Calculated properties

formula	space group	lab value	method	atomic volume [Å³/atom]
triclinic Sn2Fe3YCa2O12	P1	-	r2SCAN+U	12.6
trigonal Cu2Rh3Sb	P-3m1	-	r2SCAN meta-GGA	14.0
KCaSbS4	P21/m	-	r2SCAN+rVV10	27.3
monoclinic HoNaK2Cl6	P21/c	-	r2SCAN+rVV10	27.2
C9H4Ag2N2O3	C2/c	-	r2SCAN+rVV10	12.6
rhombohedral Au2SbAs	R-3m	-	r2SCAN meta-GGA	21.2
Li3PuS3	R-3	-	r2SCAN meta-GGA	20.2
Sc4PdCu2Ag	R-3m	-	r2SCAN meta-GGA	18.0
orthorhombic Sn2Fe3	Pnma	-	r2SCAN meta-GGA	16.2
monoclinic Cr6C3N	C2/m	-	r2SCAN meta-GGA	9.4
monoclinic Ga3Rh2La3	C2/m	-	r2SCAN meta-GGA	23.6
BiGaSbO6	P-31c	-	r2SCAN meta-GGA	12.3
monoclinic Tl3Rb2I5	C2/m	-	r2SCAN+rVV10	44.9
tetragonal AlZr8	I4/mmm	-	r2SCAN meta-GGA	22.4
ScNi2Pt	P4/mmm	-	r2SCAN meta-GGA	13.6
trigonal Al2AgCsBr8	P-3	-	r2SCAN+rVV10	31.4
K2YSbTe4	P2/m	-	r2SCAN+rVV10	35.1
tetragonal GaIn5Sr	P4/mmm	-	r2SCAN meta-GGA	27.0
Ni2In-type CaF2	P63/mmc	CaF2 (Fm-3m): volume = 13.58 Å³/atom (diffraction)	r2SCAN meta-GGA	12.0
hexagonal Au2Sr2SbAs	P-6m2	-	r2SCAN+rVV10	26.1
monoclinic Fe6O7F5	Pm	-	r2SCAN+U	10.9
trigonal Ir2Eu3H12	P-3m1	-	r2SCAN meta-GGA	11.2
La8Rh3Ir2	C2/m	-	r2SCAN meta-GGA	31.6
CsKGa2H8	R-3	-	r2SCAN meta-GGA	18.4
monoclinic AuSb2Se	C2/m	-	r2SCAN meta-GGA	24.4
rhombohedral Mn2SeBr2	R-3m	-	r2SCAN+rVV10	23.7
Mn2Co2Ir2GaAl	P-4m2	-	r2SCAN meta-GGA	13.1
monoclinic AgLuCaS3	C2/m	-	r2SCAN meta-GGA	21.5
MnIr3	I4/mmm	-	r2SCAN meta-GGA	13.9
NbVCr	Imma	-	r2SCAN meta-GGA	14.4
triclinic Ca3K2Si3O10	P-1	-	r2SCAN meta-GGA	13.6
ThCr2Si2-type PrCo2Si2	I4/mmm	-	r2SCAN meta-GGA	15.7